FeNO2Sr (space group P4/mmm) (-2% isotropic strain within the (001) plane) was studied in GGA-PBE, where its lattice constant a equals 3.917 Å, its unit-cell parameter c equals 3.634 Å, its volumetric mass density equals 5.644 g cm⁻³, its mean NN distance equals 2.044 Å, its minimum first-shell distance around N equals 1.817 Å and its largest N–ligand distance in the first coordination shell equals 1.817 Å.

Within HSE06@PBE, AlCa2O6Ta (space group P4/mmm) (at the lattice parameters of Pb2AlTaO6) is found to have a calculated lowest direct bandgap of 4.249 eV.

O1-NiO2 was studied in PBE+D3(BJ), where its volume per atom equals 10.1 Å3/atom.

Al4AsPSb2 (space group Cm) was studied in GGA-PBEsol, where its average distance from the Al site to its 4 nearest neighbors equals 2.544 Å.

Within GGA-PBE, Cu2LiNaO4 (space group P-1) (+1.5% biaxial strain in (010), no Poisson relaxation) is found to have an E_strained − E_unstrained of 1.794 meV atom⁻¹ and a mean in-plane normal stress in the tension-positive convention of 2.085 GPa.

Ge2N8SiSn3 (space group Pm) was studied in SevenNet-l3i5 (machine-learned potential), where its formation enthalpy equals 0.04 eV/atom.

Within rev-vdW-DF2, alpha-GeSe (space group Pnma) (-1% isotropic strain within the (100) plane) is found to have a lattice constant a of 11.11 Å, a length of lattice vector b of 3.859 Å, a unit-cell parameter c of 4.328 Å, a volumetric mass density of 5.427 g cm⁻³, a mean NN distance of 2.587 Å and a minimum first-shell distance around Ge of 2.587 Å. In the lab, GeSe (Pnma) shows a = 10.82, b = 3.85, c = 4.4 Å (diffraction, on the paper's own axes). In the lab, unstrained GeSe (orthorhombic, Pnma) shows a density of 5.52 g/cm³.

Within GGA-PBE, CuPd3 (space group Cmmm) (-0.8% isotropic strain within the (001) plane) is found to have an electronic DOS in a window of about ±0.2 eV centered on the Fermi energy of 1.147 states/eV per atom, an average Fermi velocity of 3.182 10⁵ m/s and a mean in-plane normal stress in the tension-positive convention of -2.082 GPa.

Within PET-OMAD-S (machine-learned potential), cubic CaO3Ti (remark: without LO-TO splitting) is found to have a top zone-centre optical mode of 574 cm^-1.

Al4W (space group Cm) was studied in r2SCAN meta-GGA, where its electronic DOS in a window of about ±0.4 eV centered on the Fermi energy equals 0.258 states/eV per atom.

Ti2N2O (space group Cmc21) (on the lattice of Ge2N2O) was studied in GGA-PBEsol (remark: doubtful), where its electron effective mass m* equals 1.13 m_e.

AgInCr4Se8 (space group F-43m) was studied in GGA-PBE, where its net spin moment equals 0.86 μ_B/atom.